Calculated properties

According to rev-vdW-DF2, InGeTe3 (R-3) has a cell volume per atom of 31.9 Å³/atom.

At the r²SCAN+rVV10 level, Na2PbS2 (sodium lead sulfide) (P-3m1) shows a cell volume per atom of 24.1 Å³/atom.

Experimentally, Hg2SO4 (P2/c) has a volume of 16.61 Å³/atom (diffraction). According to r²SCAN+rVV10, dimercury sulfate (C2) has a cell volume per atom of 17.2 Å³/atom.

According to DFT (r2SCAN), Y3Zn11 intermetallic (Immm) has a cell volume per atom of 17.4 Å³/atom.

At the DFT (r2SCAN) level, ZrTaCAs (P-3m1) shows a cell volume per atom of 15.2 Å³/atom.

At the hybrid DFT (HSE06) level, alpha-lithium magnesium nitride (F-43m) shows a cell volume per atom of 10.1 Å³/atom.

As measured, CuI (F-43m) has a volume of 29.08 Å³/atom (diffraction). According to r²SCAN+rVV10, CuI (P3m1) has a cell volume per atom of 26.6 Å³/atom.

According to r²SCAN+rVV10, Cs2AgGeBr4Cl2 (I4/mmm) has a cell volume per atom of 30.0 Å³/atom.

At the r²SCAN+rVV10 level, CsRbCl2 (cesium rubidium chloride) (P4/mmm) shows a cell volume per atom of 31.7 Å³/atom.

At the r²SCAN+rVV10 level, KBaBi2O6 (potassium barium bismuth oxide) (I-42m) shows a cell volume per atom of 15.4 Å³/atom.

According to r²SCAN+rVV10, LiMgI (lithium magnesium iodide) (Cmcm) has a cell volume per atom of 27.2 Å³/atom.

According to r²SCAN+rVV10, InSbCl6 (R3) has a cell volume per atom of 27.8 Å³/atom.

At the DFT (r2SCAN) level, LiTm2PS2 (P-3m1) shows a cell volume per atom of 20.4 Å³/atom.

At the DFT (r2SCAN) level, Zr3Tc3Si2B (P-62m) shows a cell volume per atom of 15.2 Å³/atom.

At the r²SCAN+rVV10 level, LaThN2I (I4mm) shows a cell volume per atom of 23.9 Å³/atom.

According to DFT (PBEsol), BaCaRh2H6 (barium calcium rhodium hydride) (Fm-3m) has a cell volume per atom of 10.6 Å³/atom.

In experiments on TiB2 (P6/mmm), the volume is 8.59 Å³/atom (diffraction). At the r²SCAN+rVV10 level, AlB2-type TiB2 (P6/mmm) shows a cell volume per atom of 8.5 Å³/atom.

According to DFT (r2SCAN), ScRh3O6 (C2/m) has a cell volume per atom of 11.4 Å³/atom.

According to r²SCAN+rVV10, Li2CdSe2 (lithium cadmium selenide) (P-4m2) has a cell volume per atom of 21.9 Å³/atom.

According to r²SCAN+U, Li5VO2F4 (P31m) has a cell volume per atom of 8.1 Å³/atom.

At the r²SCAN+rVV10 level, La3Ge2Br2Cl (C2/m) (spin-unpolarized) shows a cell volume per atom of 29.2 Å³/atom.

At the r²SCAN+rVV10 level, Mg2Sb (magnesium antimonide) (P-3m1) shows a cell volume per atom of 29.7 Å³/atom.

At the r²SCAN+rVV10 level, Tl2SnCl4F2 (C2/m) shows a cell volume per atom of 24.2 Å³/atom.

According to DFT (r2SCAN), FeRh2S4 (Fd-3m) has a cell volume per atom of 17.2 Å³/atom.

According to hybrid DFT (HSE06), Ra2CdWO6 (radium cadmium tungsten oxide) (Fm-3m) has a cell volume per atom of 15.1 Å³/atom.

When NaBr (Fm-3m) is measured, the volume is 26.64 Å³/atom (diffraction). According to r²SCAN+rVV10, rock-salt sodium bromide has a cell volume per atom of 25.6 Å³/atom.

At the vdW-DF3-opt2 level, LiW2N4H3 (R3m) shows a cell volume per atom of 8.7 Å³/atom.

At the r²SCAN+rVV10 level, BaCu2Sb2 (I4/mmm) shows a cell volume per atom of 23.8 Å³/atom.

According to r²SCAN+rVV10, CsRh2Si2 (cesium rhodium silicide) (I4/mmm) has a cell volume per atom of 23.8 Å³/atom.

Measurements on KOH (P21/c) find a volume of 14.04 Å³/atom (diffraction). According to DFT (r2SCAN), KOH (Cmc21) has a cell volume per atom of 13.6 Å³/atom.

At the r²SCAN+rVV10 level, Cs3VO3Se (R3c) shows a cell volume per atom of 28.1 Å³/atom.

According to r²SCAN+rVV10, Cs3KHBr5 (P4mm) has a cell volume per atom of 35.4 Å³/atom.